Calculated properties

At the HSE06 level, Tl2HfF6 in F-43m shows a calculated energy gap of 5.12 eV.
According to r2SCAN, La2WO6 in P2_12_12_1, orthorhombic has a calculated energy gap of 3.77 eV.
According to HSE06, Tl2Mg(CO3)2 in R-3m, rhombohedral has a calculated energy gap of 4.48 eV.
At the HSE06 level, PtO2 (platinic oxide) in Pnma, orthorhombic shows a calculated energy gap of 2.48 eV. In the lab, PtO2 (P-3m1) shows a band gap of 1.8 eV (nanostructure, quoted from Jin et al.).